Simulation summary

Calculations on a neutral vacant Se site (site 1 of 3) in Ta2Se5 [Pbam] (28-atom cell, Se-rich) with DFT-PBEsol yield a defect formation energy of 2.80 eV.
With PBEsol+U, we obtain for the (110) surface of rutile titanium(IV) oxide [P42/mnm] (13.0 Å film) an ionisation energy of 7.28 eV. In experiments on the (110) surface of TiO2 (P42/mnm), the ionisation energy is 7.67 eV (single crystal, (110) face, UPS work function plus XPS valence-band edge).
With PET-MAD-S 1.6 (machine-learned potential), we obtain for Ta3Mo2C5 [Immm] a heat of formation of -0.40 eV atom⁻¹.
Calculations on a neutral vacant Nb site in NbWAl6 [P4/mmm] (32-atom cell) with DFT-PBEsol yield a mean outward NN displacement Δr around the defect of -0.048 Å and a maximum atomic displacement in the host lattice of 0.139 Å.
Calculations on a thin (111)-oriented layer of AuIn2 (about 11 Å thick, with Al for the outermost In) with DFT-PBE yield a near-Fermi-level density of states (DOS, window half-width ≈ 0.2 eV) of 0.395 states/eV per atom.
Calculations on the (010) surface of TaWO4 [Cmmm] (3.5 Å film) with DFT-PBEsol yield a calculated band-gap energy of 0.00 eV.
With DFT-PBE, we obtain for Sc2O2Se [I4/mmm] a Hill-averaged shear modulus GH of 27.80 GPa, a Hill Young's modulus EH of 76.13 GPa, an elastic tensor component C11 of 224.6 GPa, an elastic tensor component C12 of 58.51 GPa, an elastic tensor component C13 of 37.11 GPa and an elastic tensor component C33 of 171.4 GPa.
Calculations on the (100) surface of In2O3 [C2/m] (5.8 Å film) with DFT-PBEsol yield an electron affinity χ of 5.60 eV. In experiments on In2O3 (Ia-3), the electron affinity is 4.5 eV.